Simulation summary

When VZrBa<sub>2</sub>O<sub>6</sub> (P4/mmm, no. 123) is calculated with PET-OMat-S (machine-learned potential) (remark: without LO-TO splitting), the maximum zone-center phonon frequency (no LO-TO splitting) is 721 cm-1.
We ran PBE on Sc<sub>3</sub>InO<sub>6</sub> (R-3, no. 148) and found that its shear modulus (VRH average) is 73.27 GPa, its polycrystalline Young's modulus (Hill) is 191.9 GPa, its elastic stiffness c11 is 289.3 GPa, its elastic stiffness c12 is 143.5 GPa and its elastic stiffness c13 is 107.2 GPa.
When Cd<sub>2</sub>YSi<sub>2</sub> (P-3m1, no. 164) (lattice fixed to that of YAl<sub>2</sub>Si<sub>2</sub>) is calculated with PBEsol, the mean nearest-neighbour (NN) spacing is 2.605 Å and the mean Cd-site bond distance (CN = 4) is 2.588 Å.
When Si<sub>4</sub>GeC<sub>2</sub>Sn (Pm, no. 6) (+3% isotropic strain within the (100) plane) is calculated with PBEsol, the D(E) averaged from about 0.2 eV below to about 0.2 eV above E<sub>F</sub> is 0.245 states/eV per atom.
We ran PBE on V<sub>6</sub>ZrSb<sub>6</sub> (P6/mmm, no. 191) and found that its net magnetic moment μ is 0.00 μB per atom.
When TaSbO5 (I4mm) is calculated with HSE06@PBE, the computed energy gap is 3.81 eV.
We ran PBE on CdGeAs<sub>2</sub> (Amm2, no. 38) and found that its density is 5.176 g/cm³, its mean nearest-neighbour (NN) spacing is 2.518 Å, its cell parameter a is 8.482 Å, its lattice constant b is 8.387 Å and its cell parameter along the c axis is 12.08 Å. Experimentally, CdGeAs2 (chalcopyrite, I-42d) has a density of 5.6 g/cm³ (pycnometric).
We ran GFN1-xTB (tight binding) on zinc-blende AlP and found that its cell volume per atom is 21.5 Å3/atom.
We ran SevenNet-0 (machine-learned potential) on wurtzite HgSe (P63mc) (on the lattice of CdSe) (remark: without LO-TO splitting) and found that its maximum zone-center phonon frequency (no LO-TO splitting) is 166 cm-1. In the lab, unstrained HgSe (F-43m) shows a highest zone-centre phonon of 132 cm⁻¹ (far-infrared reflectivity).
When Eu2MgO3 (Immm) (-0.8% biaxial strain in the (010) plane) is calculated with PBEsol, the cell volume per atom is 13.4 Å3/atom.
When NbTaNa<sub>2</sub>O<sub>6</sub> (P4/mmm, no. 123) (-3% isotropic strain within the (001) plane) is calculated with PBEsol, the computed smallest valence-to-conduction band gap at the same k-point is 2.126 eV.
When Ti<sub>2</sub>BiKO<sub>6</sub> (Amm2, no. 38) is calculated with PBE, the directional harmonic mean hole mass ⟨1/m<sub>h</sub>*⟩⁻¹ is 1.598 m_e.
We ran vdW-DF-cx on 4H-Ag (P6<sub>3</sub>/mmc, no. 194) (+1.2% isotropic strain within the (0001) plane) and found that its cell volume per atom is 17.3 Å3/atom. When unstrained Ag (P63/mmc) is measured, the volume is 18.04 Å³/atom (diffraction).
When AgCrS2 (C2/m) (+2.4% biaxial strain in the (001) plane) is calculated with PBEsol, the cell parameter a is 15.12 Å, the lattice constant b is 3.516 Å, the cell parameter along the c axis is 5.647 Å, the density is 5.062 g/cm³, the mean nearest-neighbour (NN) spacing is 2.364 Å and the shortest center-to-vertex distance in the S coordination polyhedron is 2.357 Å.
We ran PET-OMat-S (machine-learned potential) on hexagonal La<sub>2</sub>O<sub>2</sub>S and found that its cell volume per atom is 19.9 Å3/atom. As measured, it has a volume of 19.70 Å³/atom (diffraction).
We ran PBE on Y4MnFe3Si4 (P-4m2, #115) and found that its ΔE<sub>f</sub> is -0.60 eV/atom.
When Cs2PbGeI6 (Fm-3m) is calculated with PBEsol, the ΔE<sub>f</sub> is -1.10 eV/atom.
When ZnMn2Se4 (Fd-3m) is calculated with PBEsol, the cell volume per atom is 20.4 Å3/atom.
When anti-Ruddlesden-Popper Ca<sub>4</sub>Sb<sub>2</sub>O (+0.8% isotropic strain within the (001) plane) is calculated with PBEsol, the cell parameter a is 4.686 Å, the cell parameter along the c axis is 16.06 Å, the density is 3.953 g/cm³, the mean nearest-neighbour (NN) spacing is 2.659 Å, the shortest center-to-vertex distance in the Sb coordination polyhedron is 3.154 Å and the largest Sb–ligand distance in the first coordination shell is 3.338 Å. Measurements on unstrained Ca4Sb2O (I4/mmm) find a = 4.677 Å.
We ran PBEsol on κ-Fe3AlC (Pm-3m) and found that its cell volume per atom is 10.2 Å3/atom.
We ran PBEsol on Be2TaVC2 (P-6m2) (+1.5% biaxial strain in the (10-10) plane) and found that its cell parameter along the c axis is 6.356 Å, its density is 8.681 g/cm³, its mean nearest-neighbour (NN) spacing is 1.962 Å, its shortest center-to-vertex distance in the V coordination polyhedron is 2.306 Å, its largest V–ligand distance in the first coordination shell is 2.407 Å and its strain perpendicular to the (10-10) plane is -0.902 %.
When MnTe (P6<sub>3</sub>/mmc, no. 194) (at a pressure of 2 GPa) is calculated with PBEsol (remark: doubtful), the D(E) averaged from about 0.2 eV below to about 0.2 eV above E<sub>F</sub> is 0.463 states/eV per atom.
We ran HSEsol on a two-dimensional crystal of BP and found that its computed energy gap is 1.36 eV.
When AlSc<sub>2</sub>YN<sub>4</sub> (I4/mmm, no. 139) (uniaxial [100] strain of +1%) is calculated with PBEsol, the cell volume per atom is 11.5 Å3/atom.